At the DFT-PBEsol level, GeSi15 (space group Amm2) ((010) in-plane biaxial strain of +1.5%) (remark: doubtful) shows an effective mass of electrons of 0.45 m0.

At the DFT (LDA) level, Ge4Sn (space group I-4m2) shows a θD from elastic constants of 320.1 K.

When YTaO4 (P2/c) is measured, the volume is 12.22 Å³/atom (diffraction). According to DFT-PBEsol, yttrium orthotantalate (YTaO4) (space group P-4m2) has a volume per atom of 11.2 A^3/atom.

According to HSE06@PBE, AlBN2 (space group P-4m2) (biaxially strained by -3.6% in the (001) plane, cell otherwise fixed) has a calculated energy band gap of 4.57 eV.

At the DFT-PBE level, magnesium monoxide (MgO) ((111) in-plane biaxial strain of -0.8%) shows a strain energy of 1.658 meV atom⁻¹ and an average of the two in-plane principal stresses (tension taken as positive) of -3.155 GPa.

According to DFT-PBEsol, LiSbS2 (space group C2/c) ((100) in-plane biaxial strain of +1%) has a strain energy of 0.835 meV atom⁻¹ and an average of the two in-plane principal stresses (tension taken as positive) of 0.758 GPa.

According to BLYP, Hf2MoRu3Si3 (space group Amm2) has a formation enthalpy of -0.59 eV atom⁻¹.

At the PET-OMAD-S (machine-learned potential) level, Mg3SnSi2N6 (space group P31m) (biaxially strained by +2% in the (11-20) plane, cell otherwise fixed) shows a strain energy of 9.484 meV atom⁻¹ and an average of the two in-plane principal stresses (tension taken as positive) of 6.183 GPa.

According to PET-OMat-S (machine-learned potential), germanium(II) sulfide (GeS) (space group P63/mmc) (remark: doubtful: it includes the strain energy of another functional's geometry) has a ΔE relative to Pnma of 114.4 meV atom⁻¹.

Experimentally, SnO2 (P42/mnm) has a volume of 11.91 Å³/atom (diffraction). At the DFT-r2SCAN level, tin(IV) oxide (SnO2) (space group P6222) shows a volume per atom of 22.7 A^3/atom.

In the lab, unstrained InGaP2 (alloy, F-43m) shows a band gap of 1.9 eV (295 K). According to TASK, InGaP2 (space group P3m1) (shear strain of +3% between the [11-20] and [1-100] directions) has a calculated energy band gap of 1.59 eV.

At the MACE-MPA-0 (machine-learned potential) level, In2TeO (space group Ima2) (remark: doubtful: it relaxed to a cell whose proportions differ from the given one's by over 8%; without LO-TO splitting) shows a highest phonon wavenumber at q = 0 (without LO–TO splitting) of 436 1/cm.

At the TPSS level, Hf5NbC6 (space group C2/m) (+2% biaxial strain in the (001) plane) shows a calculated energy band gap of 0.00 eV.

According to DFT-PBEsol, Ge3Si (space group Cm) ((001) in-plane biaxial strain of +3%) has a longest Ge–X distance (X = first-shell neighbor) of 2.524 Å and a strain along the (001) plane normal of -1.845 %.

At the PBE+D3(BJ) level, ZrSnS3Se (space group P3m1) shows a calculated density of 4.691 g/cm3, an avg. NN distance rNN of 2.591 Å, a unit cell dimension a of 3.678 Å, a c lattice constant of 11.64 Å and a ⟨d⟩ from the Zr site to its 6 NNs of 2.620 Å.

According to DFT-PBE, an atomically thin sheet of germanium(II) selenide (GeSe) (both in-plane lattice constants changed by -3%) has a strain energy of 15.89 meV atom⁻¹ and a mean in-plane 2D stress (positive = tensile) of -2.043 N/m.

According to PET-OMat-S (machine-learned potential), Cs2LiSbI6 (space group P4/mmm) has a bulk modulus B of 12 GPa.

At the GW (G₀W₀@LDA) level, Y2InN3 (space group P-3m1) (under an applied pressure of 5 GPa) shows a calculated min. direct gap of 2.916 eV.

According to DFT-PBEsol, HgZn4S5 (space group R3m) has a unit cell dimension a of 3.846 Å, a c lattice constant of 47.70 Å, a calculated density of 5.074 g/cm3 and an avg. NN distance rNN of 2.336 Å.

According to DFT-PBEsol, a sheet of Zr4S5Se3 (+1.6% biaxial strain in its plane) has an electron affinity χ of 5.24 eV.

At the r2SCAN+rVV10 level, TaMoSe3Te (space group P3m1) shows an electronic DOS in a window of about ±0.2 eV centered on the Fermi energy of 0.444 states/eV per atom.

At the revTPSS level, Cs2AgYI6 (space group Fm-3m) shows a calculated min. direct gap of 2.938 eV.

According to DFT (LDA), SnHgSeTe (space group R3m) (remark: without LO-TO splitting) has a highest phonon wavenumber at q = 0 (without LO–TO splitting) of 130 1/cm.

At the GW (G₀W₀@PBEsol) level, Ca2PCl (space group P3m1) shows a calculated min. direct gap of 2.910 eV.

At the DFT-PBE level, GeBiSbTe4 (space group P2/m) ((100) in-plane biaxial strain of +2%) shows a longest Te–X distance (X = first-shell neighbor) of 3.436 Å.

According to PET-OMAD-S (machine-learned potential), HfZrN2 (space group P-6m2) has a formation enthalpy of -1.93 eV atom⁻¹.

According to rVV10, WMo3Te8 (space group P-6m2) (ε = +3% along [1-100], all other strain components zero) has an avg. NN distance rNN of 2.771 Å, a shortest Te–neighbor distance in the first coordination shell of 2.771 Å and a longest Te–X distance (X = first-shell neighbor) of 2.793 Å.

At the DFT-PBE level, WNi2Al (space group Fm-3m) (at the lattice parameters of TiNi2Al) shows a lowest zone-center optical phonon frequency (negative if imaginary) of 149.2 1/cm.

At the SevenNet-l3i5 (machine-learned potential) level, TaWC2 (space group R-3m) shows a volume per atom of 10.9 A^3/atom.

At the MACE-MPA-0 (machine-learned potential) level, NbZrCrN3 (space group P3m1) shows a bulk modulus B of 257 GPa.

At the DFT-PBE level, CaZnO2 (space group P-6m2) shows an effective mass of electrons of 0.19 m0.

At the DFT (LDA) level, an atomically thin sheet of diantimony tritelluride (Sb2Te3) (uniaxial ε = -1.6% along the shortest lattice translation) shows a strain energy of 1.609 meV atom⁻¹ and a uniaxial stress as force per unit width (positive for tension) of -1.058 N/m.